* (10-14)-oriented La2MgMnO6 surface (R-3): r2SCAN+U ionisation energy 6.23 eV
* Sc3MgRh4 (R-3m): r2SCAN density ρ 7.38 g/cm³, energy above the convex hull of competing phases 0 meV atom⁻¹, cohesive energy 5.42 eV/atom, density of states at the Fermi level 0.30 per eV per atom
* LiTiVO4 (Imma): r2SCAN+U total magnetic moment per atom 0.00 μ_B/atom
* NbW4Si10 (I4/mmm): r2SCAN density ρ 9.01 g/cm³, energy above the convex hull of competing phases 20 meV atom⁻¹, cohesive energy 6.00 eV/atom, density of states at the Fermi level 0.15 per eV per atom
* Cu2HgO4 (P21/c): r2SCAN total magnetic moment per atom 0.00 μ_B/atom
* Li5TaO5 (C2/m), (110) surface: r2SCAN+rVV10 surface energy γ 0.95 J m⁻²
* Ca3In2O6 (Pmc21): r2SCAN+U compression modulus 125 GPa
* SrTiTeO6 (P312): Boltzmann equation in r2SCAN Wigner coherence term as a fraction of the total lattice thermal conductivity at 300 K (r2SCAN, Boltzmann transport) 3.08 %, r2SCAN Boltzmann-transport lattice thermal conductivity anisotropy (highest/lowest direction) at 300 K 1.71, lattice thermal conductivity along the least conductive direction at 300 K (BTE, r2SCAN) 4.05 W/m-K, r2SCAN BTE mode-averaged phonon linewidth normalized by frequency at 300 K 1.76 %, average lattice thermal conductivity at 300 K (r2SCAN) 6 W/m-K
* CuAu-I ordered InGaAs2 (P-4m2): HSE06 E_f -0.38 eV/atom
* Sc5N4 (R-3m): r2SCAN average volume per atom 12.9 A^3/atom
* Ni2AlGe3 (C2221): r2SCAN electrical resistivity of a square nanowire 8 nm wide at 300 K (r2SCAN, with any SOC correction) 29.5 uOhm cm, electron transport relaxation time τtr at 300 K (Drude model, r2SCAN, incl. any SOC correction) 20.1 fs, r2SCAN Ziman electron-phonon resistivity at 77 K, SOC-corrected where applicable 1.80 uOhm cm, ħω_p (r2SCAN, incl. any SOC correction) 4.28 eV, (1/ρ)(dρ/dT) of the phonon-limited resistivity at 300 K in r2SCAN with any SOC correction 0.372 % per K, r2SCAN electrical resistivity anisotropy ratio (max/min, including any SOC correction) 3.50
* Ca3Co2O6 (R-3c): r2SCAN (remark: the magnetic order is undecided) magnetization 0.38 T, energy change from FM to the most stable non-FM ordering 0.0 meV per magnetic atom [observed: saturation moment per atom 0.4364 μB (Ca3Co2O6-type chain structure, magnetization)]
* Hf6FeGa2 (P-62m): r2SCAN density ρ 12.24 g/cm³, energy above the convex hull of competing phases 31 meV atom⁻¹, cohesive energy 5.76 eV/atom, density of states at the Fermi level 0.99 per eV per atom
* SbPO4 (P21/m): HSE06 calculated min. direct gap 5.82 eV
* defect chalcopyrite HgGa2S4: r2SCANh, of the electrons alone, at long wavelengths double refraction 0.058, optical refractive index 2.394 [observed: size of the birefringence 0.06 (defect chalcopyrite, approximate), refractive index 2.38 (at 10400 nm, in the basal plane, 298 K)]
* Sr4Os6O19 (I23): r2SCAN average volume per atom 13.5 A^3/atom